First-principles data

When the nickel silicide NiSi (Pmmn, #59) (+1.5% shear, axes [010] and [100]) is calculated with PBEsol (remark: without LO-TO splitting), the highest zone-center phonon is 417 cm-1. Experimentally, NiSi (Pnma) has a highest zone-centre phonon of 398 cm⁻¹ (film, Raman scattering at room temperature).